First-principles data

With HSE06, we obtain for orthorhombic Os₃Te₂Se₄ [No. 61] a computed direct band gap of 0.26 eV.
With r2SCAN, we obtain for B1 cadmium monoxide (remark: without scattering by electrons) a BTE-calculated LTC along the a axis at 300 K using r2SCAN of 11.67 W/m-K, a component of the lattice thermal conductivity tensor along b at 300 K (DFT-r2SCAN, BTE) of 11.67 W/m-K, a lattice contribution to the c-axis thermal conductivity at 300 K from Boltzmann transport theory at the r2SCAN level of 11.67 W/m-K, an average lattice thermal conductivity κL at 300 K without isotope scattering (Boltzmann transport equation, r2SCAN) of 11.87 W/m-K and a κL along the highest-κ direction at 300 K (r2SCAN, BTE) of 11.67 W/m-K.
With r2SCAN, we obtain for molybdenum a mean atomic volume of 15.6 Å^3/atom. When it is measured, the volume is 15.58 Å³/atom (diffraction).
Calculations on CsRbZnPb [Pnma] (temperature: 300) with Boltzmann equation in r2SCAN yield a mean phonon Γ/ω at 300 K (r2SCAN BTE) of 5.60 %.